DFT results

HgCdSe2 in R3m was studied in PET-OMat-S (machine-learned potential), where its V/N equals 30 A^3/atom.
Within r2SCAN+D3(BJ)-ATM, SrGaAlTe4 in P4/nbm is found to have a formation energy from the elements of -0.9 eV/atom.
Within PET-OMAD-S (machine-learned potential), In2Ga2AlSb5 in R3m is found to have a V/N of 31 A^3/atom.
Within PBEsol, BaPt2Cu4 in I4/mmm is found to have a B_0 of 132 GPa.
IrAsTe in Pmn21 was studied in PET-OMAD-S (machine-learned potential), where its Hill shear modulus equals 71.53 GPa, its Hill Young's modulus E_H equals 182.6 GPa, its Poisson's ratio ν_H in the Hill approximation equals 0.276, its polycrystalline longitudinal elastic wave velocity v_l equals 4.663 km/s, its transverse sound velocity v_t of the polycrystalline aggregate equals 2.592 km/s and its Debye characteristic temperature from elastic data equals 313.9 K.
Within HSE06, Y2Mn2IrRuGe4 in C222 is found to have a calculated bandgap of 0.0 eV.
Within SevenNet-l3i5+D3(BJ) (machine-learned potential), tantalum pentoxide in Pmmn is found to have a V/N of 14 A^3/atom. In the lab, Ta2O5 (Pmmm) shows a volume of 12.73 Å³/atom (diffraction).
Within LDA, CrTiSi3C5 in P3m1 is found to have a maximum site-projected spin moment of 1.779 μB.